ordered Cd0.25Zn0.75S0.25Se0.75 (space group P3m1, no. 156) by r2SCAN meta-GGA => calculated density 5.135 g/cm3, average nearest-neighbor distance 2.436 angstrom, length of lattice vector a 4.020 angstrom, c-axis lattice parameter 13.35 angstrom, ⟨d_NN⟩ (Cd site, 4-fold coordination) 2.600 angstrom
beryllium cadmium zinc sulfide (BeCdZn2S4) (space group Cm, no. 8) by PET-MAD-S 1.6 (machine-learned potential) => Hill-averaged shear modulus G_H 32.16 GPa, aggregate Young's modulus Y (VRH) 84.28 GPa, polycrystalline Poisson's ratio ν (Hill average) 0.310, polycrystalline longitudinal sound velocity 5.372 km s⁻¹, isotropic aggregate V_S 2.818 km s⁻¹, Debye characteristic temperature from elastic data 348.6 K
zinc-blende boron nitride, +2% [001] uniaxial strain by non-SCC DFTB (tight binding) => mean atomic volume 6 Å^3/atom [expt.: unstrained BN (F-43m): volume 5.91 Å³/atom (diffraction)]
Ni5SiAs (space group P4/mmm, no. 123) by MACE-MPA-0 (machine-learned potential) => softest optical mode frequency at q = 0 (negative if unstable) 130.1 1/cm
B3NP2 (space group Imm2, no. 44), +3% [010] uniaxial strain by r2SCAN meta-GGA => maximum distance from B to its first-shell neighbors 1.743 angstrom, mean ε_trans -0.391 %
WMo2Pt (space group P4/mmm) by GGA-PBEsol => ΔH_f -0.1 eV per atom
Hf2TaAl intermetallic (space group P4/mmm, no. 123) by MACE-MPA-0 (machine-learned potential) (remark: without LO-TO splitting) => ω_max(Γ) 242 1/cm
ordered GaP0.25As0.25Sb0.5 (space group R3m, no. 160), P = 3 GPa by r2SCAN meta-GGA => density of states within about 0.2 eV of the Fermi energy 0.017 states/eV per atom
cesium potassium lanthanum iodide (CsK2LaI6) (space group R3, no. 146) by HSE06 hybrid DFT => maximum zone-centre vibrational frequency of the computational cell 131.5 1/cm
Al3Zn3SbAs2Se3 (space group Cm, no. 8) by r2SCAN+D3(BJ)-ATM => directionally averaged hole effective mass (harmonic mean) 0.269 m_e, E_mix (ref. ZnAlAsSe and ZnAlSbSe, both R3m) 1.939 meV/atom
ZrBa2Li2Se3S2 (space group C2/m, no. 12) by GGA-PBEsol => bulk elastic modulus 42 GPa
Zr8In (space group I4/mmm) by GGA-PBEsol => elastic modulus C33 117.3 GPa, elastic modulus C44 59.18 GPa, polycrystalline Poisson's ratio ν (Hill average) 0.336, polycrystalline longitudinal sound velocity 4.576 km s⁻¹, isotropic aggregate V_S 2.272 km s⁻¹, Debye characteristic temperature from elastic data 270.9 K
Ba3BiO (space group Pm-3m) by rMS-RPBEl => density of states within about 0.2 eV of the Fermi energy 0.542 states/eV per atom
Pt2AgGa2 intermetallic (space group P-3m1, no. 164) by GGA-PBEsol => softest optical mode frequency at q = 0 (negative if unstable) 70.39 1/cm
thallium gallium aluminum nitride (Tl2Ga2AlN5) (space group R3m, no. 160) by r2SCAN meta-GGA => calculated density 7.988 g/cm3, average nearest-neighbor distance 1.972 angstrom, length of lattice vector a 3.328 angstrom, c-axis lattice parameter 41.96 angstrom, ⟨d_NN⟩ (N site, 4-fold coordination) 2.066 angstrom
TeAsF (space group P3m1, no. 156) by r2SCAN meta-GGA (remark: doubtful: it includes the strain energy of another functional's geometry) => ΔH_f -0.8 eV per atom
Mn3Fe2 intermetallic (space group P4/mmm, no. 123) by GGA-PBEsol => ΔH_f 0.1 eV per atom
ordered Mg0.25Cd0.5Zn0.25S0.25Se0.75 (space group Pm, no. 6) by r2SCAN meta-GGA => mean atomic volume 26 Å^3/atom
ZnAl2GeO6 (space group R3, no. 146), keeping the Sc2ZnGeO6 lattice by SevenNet-0 (machine-learned potential) (remark: without LO-TO splitting) => ω_max(Γ) 571 1/cm
MgTiAu2 intermetallic (space group P6_3/mmc, no. 194) by GGA-PBEsol => ΔH_f -0.4 eV per atom
barium tungsten selenide (BaWSe4) (space group I4_1/amd, no. 141), -1% (001) biaxial strain by GGA-PBEsol (remark: doubtful) => ⟨ε_∞⟩ 6.114, n_avg (long-wavelength limit, mean over directions) 2.473
SnSi2O6 (space group C2, no. 5) by GGA-PBEsol => ⟨ε_∞⟩ 2.845, n_avg (long-wavelength limit, mean over directions) 1.687
alpha-germanium monotelluride, -0.5% [1-100] uniaxial strain by r2SCAN meta-GGA => strain energy 0.148 meV/atom, stress along the uniaxial loading direction (positive for tension) -0.335 GPa
Pd2AuZn3 intermetallic (space group P4/mmm, no. 123), +0.5% (001) biaxial strain by vdW-DF3-opt1 => mean atomic volume 14 Å^3/atom